DFT results

Compound & Space group & System & Method & Result & measured \\
\hline
lutetium beryllium germanide LuBeGe & P6$_3$/mmc & - & r2SCAN & shear modulus 88 GPa; modulus of elasticity 204 GPa & - \\
lithium iron oxide Li$_{10}$Fe$_9$O$_{19}$ & C2/m & - & r2SCAN+U & formation energy per atom -1.93 eV atom⁻¹ & - \\
hafnium titanium oxide HfTiO$_4$ & P-4m2 & - & HSE06 & calculated energy band gap 3.99 eV & HfTiO4 (orthorhombic, Pbcn): optical gap 3.42 eV (nanostructure, nanocrystalline sputtered film, allowed indirect transition, optical transmission) \\
Sb4Te3Se3 & R3m & - & r2SCAN+rVV10 & K$_0$ 33 GPa & - \\
intermetallic Ni$_3$PtAl$_4$ & P4/mmm & - & r2SCAN & formation energy per atom -0.75 eV atom⁻¹ & - \\
Mg$_3$Br$_4$Cl$_2$ & C2/m & - & HSE06 & calculated minimum direct band gap 5.94 eV & - \\
titanium zinc antimonide Ti$_5$ZnSb$_3$ & P6$_3$/mcm & - & PBEsol & formation energy per atom -0.59 eV atom⁻¹ & - \\
intermetallic Cs$_3$TlSn$_4$ & Ama2 & - & PBE & formation energy per atom -0.28 eV atom⁻¹ & - \\
Gd2ZnS4 & Pc & - & PBE & formation energy per atom -1.68 eV atom⁻¹ & - \\
intermetallic TiMo$_3$Sn & R3m & nonmagnetic calculation & r2SCAN & shear modulus 90 GPa; modulus of elasticity 236 GPa & - \\
CaFe2Ge2 & C2/m & - & r2SCAN & saturation magnetization 0.00 T; unsigned degree of spin polarisation at E$_F$ 0.0 %; energy advantage of parallel spin alignment over the best alternative arrangement -28.8 meV per magnetic atom & - \\
intermetallic TiTaZn & P4/nmm & - & r2SCAN & net magnetization 0.00 μB/atom & - \\
potassium copper telluride KCuTe & P6$_3$/mmc & - & PBE & V/N 29.7 Å³ per atom & volume 28.57 Å³/atom (diffraction) \\
Se$_8$IBr & P1 & - & rev-vdW-DF2 & V/N 27.4 Å³ per atom & - \\
strontium zirconium oxide SrZrO$_3$ & Imma & - & r2SCAN & energy liberated by reaction with solid H2O 0.08 eV per molecule & - \\
VO & Cmc21 & - & r2SCAN+U+rVV10 & V/N 9.9 Å³ per atom & VO (Fm-3m): volume 8.74 Å³/atom (diffraction) \\
uranium ruthenium boride URuB & Pnma & - & r2SCAN & largest local moment 0.90 μ_B; saturation magnetization 0.00 T; unsigned degree of spin polarisation at E$_F$ 0.0 %; energy advantage of parallel spin alignment over the best alternative arrangement -5 meV per magnetic atom & - \\
F6Na2U & P-3 & - & r2SCAN+U & calculated energy band gap 2.09 eV & - \\
intermetallic LuFeNi & Imma & - & r2SCAN & net magnetization 0.83 μB/atom & - \\
intermetallic MgZr$_3$Cu$_4$ & Im-3m & - & PBE & formation energy per atom -0.11 eV atom⁻¹ & - \\
magnesium chromium silicide MgCrSi$_2$ & P4/mmm & - & r2SCAN & V/N 15.3 Å³ per atom & - \\
TlAlO2 & Fd-3m & - & r2SCAN & ρ 6.84 g cm⁻³; energy above the lowest-energy combination of other phases 57 meV/atom; cohesive energy (E$_{coh}$) 5.11 eV atom⁻¹ & - \\
FeOCl·2H$_2$O & P2$_1$ & - & PBE & formation energy per atom -1.04 eV atom⁻¹ & - \\
GaCuGeS$_4$ & I-4 & - & r2SCAN & ρ 3.87 g cm⁻³; energy above the lowest-energy combination of other phases -1 meV/atom; cohesive energy (E$_{coh}$) 3.78 eV atom⁻¹ & GaCuGeS4 (tetragonal): density 3.83 g/cm³ (directly measured density) \\